Calculations on Al4N3Sb in Pm with r²SCAN yield a volume of 15.2 Å³ per atom.
With GFN1-xTB (tight binding), we obtain for ordered W0.5Mo0.5S1.5Se0.5 in P3m1 (at 4 GPa) a volume of 16.7 Å³ per atom.
Calculations on CsLiHgSe2 in I-4m2 with LAK yield a volume of 30.1 Å³ per atom.
Calculations on CuAgCdSnSe4 in I-4 with LDA+U yield a volume of 24.8 Å³ per atom.
With r²SCAN, we obtain for TiHfNbC3 in Imm2 a volume of 11.3 Å³ per atom.
With BEEF-vdW, we obtain for Sr2Pd3 in Immm a volume of 24.6 Å³ per atom.
Calculations on ordered HgBr1.5I0.5 in Cm (at 1 GPa) with SevenNet-l3i5+D3(BJ) (machine-learned potential) yield a volume of 30.6 Å³ per atom.
With PBEsol, we obtain for CuInSiTe4 in I-4 a volume of 30.3 Å³ per atom.
With PBEsol, we obtain for TaIrSi in F-43m (under uniaxial strain of -1.5% in the [111] direction) a volume of 17.0 Å³ per atom. Measurements on unstrained TaIrSi (Pnma) find a volume of 14.64 Å³/atom (diffraction).
With r2SCANh, we obtain for Al4GaNAs4 in I-4 a volume of 19.4 Å³ per atom.
With LDA, we obtain for Sc2WB6 in P6/mmm a volume of 8.9 Å³ per atom.
Calculations on Na2YScS4 in P-3m1 with PBEsol yield a volume of 21.1 Å³ per atom.
With r²SCAN, we obtain for MgScCu in Cmcm a volume of 18.2 Å³ per atom.
With N12, we obtain for Cu2Si in Immm a volume of 12.1 Å³ per atom.
With PBEsol+D3(BJ), we obtain for LaCuAl2Ga in I4mm a volume of 18.3 Å³ per atom.
Calculations on Li2AgBiS4 in I-42m with PBEsol+D3(BJ) yield a volume of 21.5 Å³ per atom.
Calculations on VHf2NbC4 in Cmmm with HSE12s yield a volume of 11.1 Å³ per atom.
Calculations on MgLi2SiTe4 in I-42m (+1% uniaxial strain along [100]) with r2SCAN+SOC yield a volume of 30.5 Å³ per atom.
Calculations on CoVO3 in Cmcm with PBEsol (remark: doubtful) yield a volume of 13.3 Å³ per atom.
Calculations on Hf3SnO8 in I-42m ((001) in-plane biaxial strain of +2.4%) with r²SCAN yield a volume of 11.6 Å³ per atom.
With HSE06, we obtain for ordered CuGa0.5Al0.5TeSe in C2 a volume of 24.8 Å³ per atom.
Calculations on CaWO4 in P2/c with PBEsol yield a volume of 12.7 Å³ per atom. In experiments on CaWO4 (I41/a), the volume is 13.03 Å³/atom (diffraction).
Calculations on K2FBr in R-3m with SevenNet-l3i5 (machine-learned potential) yield a volume of 27.8 Å³ per atom.
With r²SCAN, we obtain for HfPd3 in Pm-3m a volume of 15.8 Å³ per atom. When HfPd3 (P63/mmc) is measured, the volume is 15.57 Å³/atom (diffraction).
Calculations on ZrVSi2O7 in C2 with r²SCAN yield a volume of 11.7 Å³ per atom.
With r2SCAN+D3(BJ)-ATM, we obtain for ordered InSe0.75S0.25 in R3m (under uniaxial strain of +0.5% in the [11-20] direction) a volume of 29.0 Å³ per atom.
With PBEsol, we obtain for Sr2PdPtO6 in P312 a volume of 15.1 Å³ per atom.
With r²SCAN, we obtain for GeSi5 in Imm2 a volume of 20.5 Å³ per atom.
With MACE-MPA-0 (machine-learned potential), we obtain for Ce2CuO4 in Cmce a volume of 13.7 Å³ per atom.
Calculations on Sr2CdS3 in Immm with TM yield a volume of 24.8 Å³ per atom.
With r2SCAN-L, we obtain for Ru2PtAl3 in P2/m a volume of 13.6 Å³ per atom.
With PET-OMat-S (machine-learned potential), we obtain for KYTe2 in P-3m1 a volume of 36.6 Å³ per atom.